Calculated properties

[GGA-PBEsol] C2Hf3Mo2N3 (R3m): average volume per atom = 11.2 Å^3/atom
[r²SCAN+rVV10] ordered ZrS0.2Se1.8 (P3m1): average volume per atom = 25.3 Å^3/atom
[BEEF-vdW] MnI3 (manganese triiodide) (P63/mcm), all spins aligned parallel: average volume per atom = 40.6 Å^3/atom
[r²SCAN-L] PtV (P4/nmm): average volume per atom = 14.7 Å^3/atom [measured: PtV (P4/mmm): volume 14.08 Å³/atom (diffraction)]
[GGA-PBEsol] AlB4Sb3As2 (R3m): average volume per atom = 17.7 Å^3/atom
[GGA-PBEsol] BaSb3 (P21/c), at 2 GPa: average volume per atom = 32.2 Å^3/atom
[r²SCAN] Cu4P3Te4 (P-1): average volume per atom = 22.9 Å^3/atom
[GGA-PBEsol] AgGdSe2 (I41md): average volume per atom = 24.1 Å^3/atom
[HSE] N4ScTi3 (P63/mmc): average volume per atom = 9.7 Å^3/atom
[r²SCAN] Al3Ni2 (I4/mmm), ε_[100] = -1.2%, uniaxial: average volume per atom = 12.4 Å^3/atom
[rev-vdW-DF2] Nb (niobium metal), ε_[001] = -1%, uniaxial: average volume per atom = 17.8 Å^3/atom [measured: unstrained Nb (Im-3m): volume 18.07 Å³/atom (diffraction)]
[CHGNet 0.3.0 (machine-learned potential)] Ag3CuO12V4 (Immm), -1.5% biaxial strain parallel to (001): average volume per atom = 10.4 Å^3/atom
[rev-vdW-DF2] PtS3Se3Sn2 (P3m1): average volume per atom = 22.9 Å^3/atom
[SevenNet-l3i5 (machine-learned potential)] Cu2Pt5Zr (I4/mmm): average volume per atom = 15.1 Å^3/atom
[GGA-PBEsol] CaIn2SnO6 (R-3): average volume per atom = 14.4 Å^3/atom
[r²SCAN] Ba4AsS3 (Pm-3m), +1.2% biaxial strain in the (111) plane: average volume per atom = 34.5 Å^3/atom
[GGA-PBEsol] Au2Ni (Cmcm) (remark: doubtful: it relaxed to a cell whose proportions differ from the given one's by over 8%): average volume per atom = 14.8 Å^3/atom
[r²SCAN+D3(BJ)] C4H7BrClNS2 (Cc), at p = 0.5 GPa: average volume per atom = 12.4 Å^3/atom
[r²SCAN] Ca3F2Fe2O5 (I4/mmm): average volume per atom = 12.4 Å^3/atom
[HSE] Nb5Ni2 (I4/mmm), at p = 16 GPa: average volume per atom = 14.7 Å^3/atom
[r²SCAN] NiPd2CuSn4 (C2/m), +2.4% uniaxial strain along [001]: average volume per atom = 19.0 Å^3/atom
[r²SCAN] CaCuSb2 (P4/nmm): average volume per atom = 24.1 Å^3/atom
[PET-OMat-S (machine-learned potential)] CaCoNiSn2 (I-4m2): average volume per atom = 20.7 Å^3/atom
[PET-OMat-S (machine-learned potential)] Ir2MnTa (Pmmm) (remark: not the ground state): average volume per atom = 14.7 Å^3/atom
[HSEsol] MoRu2Zn (Fm-3m): average volume per atom = 13.6 Å^3/atom
[OFR2] Al2Co4TaW (P4/mmm) (remark: doubtful): average volume per atom = 12.6 Å^3/atom
[r²SCAN] ordered Ba0.5Sr0.5Pb2O3 (Amm2): average volume per atom = 21.2 Å^3/atom
[PET-OMat-S (machine-learned potential)] CuO3Pr (R-3c): average volume per atom = 11.6 Å^3/atom
[r²SCAN] Al4CeIrSn2 (P4/mmm): average volume per atom = 21.2 Å^3/atom
[r²SCAN] ordered ZnS0.25Se0.5Te0.25 (Pmm2), at p = 2 GPa: average volume per atom = 22.5 Å^3/atom
[HSE] FePt3 (I4/mmm), +1.5% biaxial strain in the (001) plane (remark: doubtful): average volume per atom = 14.9 Å^3/atom [measured: unstrained FePt3 (Pm-3m): volume 14.42 Å³/atom (diffraction)]
[HSE] ordered Hf0.5Ti0.5Zr2Si2 (P4/m): average volume per atom = 18.0 Å^3/atom